DFT results

formula; symmetry; system; method; volume [Å³/atom]; experiment
Rb2Zn2OSe2; C2/m, monoclinic; [100] axis strained uniaxially by -2%; PET-OMat-S+D3(BJ) (machine-learned potential); 23.5; -
Cd3Ga3Bi3SeS2; Cm, monoclinic; -; r²SCAN; 29.2; -
D019 Ni3Sn; -; -; PET-OMat-S (machine-learned potential); 12.9; volume = 12.89 Å³/atom (diffraction)
Sn7S3Se4; R3m, rhombohedral; -; r²SCAN; 26.0; -